Calculated properties

According to r2SCAN, Pd2NiGe4 (R-3m) has a formation energy of -0.20 eV/atom.
According to r2SCAN, kotulskite (palladium monotelluride) (+0.75% shear strain between [1-100] and [0001]) has a density of states within about 0.2 eV of the Fermi level of 0.474 states/eV per atom, a mean Fermi velocity of 5.950 10⁵ m/s, an energy relative to the unstrained cell of 0.040 meV/atom and a shear stress of 0.112 GPa.
According to HSE06, orthorhombic PbSn2HgSe4 (Imma, No. 74) (Imma order with 62% unlike pairs) (remark: doubtful) has a density of states within about 0.4 eV of the Fermi level of 0.145 states/eV per atom.
At the MACE-MPA-0 (machine-learned potential) level, trigonal SrTaSbO6 (P312, No. 149) shows a shear modulus (Hill average) of 41.18 GPa, a Young's modulus (Hill average) of 105.8 GPa, an elastic constant C11 of 206.6 GPa, an elastic constant C12 of 92.54 GPa, an elastic constant C13 of 38.99 GPa and an elastic constant C33 of 83.39 GPa.
According to LDA, Ag5Au2SnSb (Imm2) (remark: doubtful: it includes the strain energy of another functional's geometry) has a formation energy of 0.09 eV/atom.
At the MACE-MPA-0 (machine-learned potential) level, K2CdGeTe4 (I-42m) shows an elastic constant C44 of 3.61 GPa, a Poisson's ratio (Hill average) of 0.315, a longitudinal speed of sound in a polycrystal of 2.281 km/s, a transverse speed of sound in a polycrystal of 1.185 km/s and an elastic Debye temperature of 119.8 K.
At the PBEsol level, a sheet of WS2 shows a lowest optical phonon at the zone centre (negative if imaginary) of 295.0 cm⁻¹.
According to PBEsol, Ni3Cu2Zn3 (Immm) (+3% biaxial strain in the (001) plane) has a density of states within about 0.2 eV of the Fermi level of 0.410 states/eV per atom, an energy relative to the unstrained cell of 19.70 meV/atom and a mean in-plane stress, positive in tension of 8.563 GPa.
At the GW (G₀W₀@r2SCAN) level, tetragonal Na2SnBrI3 (I4mm, No. 107) (at 6 GPa) shows a calculated smallest direct gap of 0.612 eV.
At the LDA level, rhombohedral potassium cyanide (KCN) (R3m, No. 160) (at 10 GPa) shows a volume of 13.7 Å³/atom.
Experiment gives LiAlO2 (P41212) a volume of 10.52 Å³/atom (diffraction). According to HSE06, LiAlO2 (P63/mmc) has a volume of 9.7 Å³/atom.
According to PET-MAD-S 1.6 (machine-learned potential), tetragonal SrPtGa2Si (I4mm, No. 107) has a formation energy of -0.75 eV/atom.
At the PBEsol level, TlSbTe2 (R3m) shows a bulk modulus of 35 GPa.
According to EAM (force field), tetragonal MgFe2Pd9 (I4/mmm, No. 139) (I4/mmm order with 67% unlike pairs) has a volume of 14.7 Å³/atom.
In experiments on Cs2PtI6 (Fm-3m), the optical gap is 1.3 eV (powder, UV-vis-NIR with integrating sphere). According to PBEsol, vacancy-ordered double perovskite cesium hexaiodoplatinate has a calculated smallest direct gap of 0.399 eV.
According to r2SCAN, NiSiP2 (P-4m2) (-1% biaxial strain in the (001) plane) has a density of states within about 0.2 eV of the Fermi level of 0.358 states/eV per atom, a mean Fermi velocity of 5.246 10⁵ m/s, an energy relative to the unstrained cell of 1.455 meV/atom and a mean in-plane stress, positive in tension of -1.499 GPa.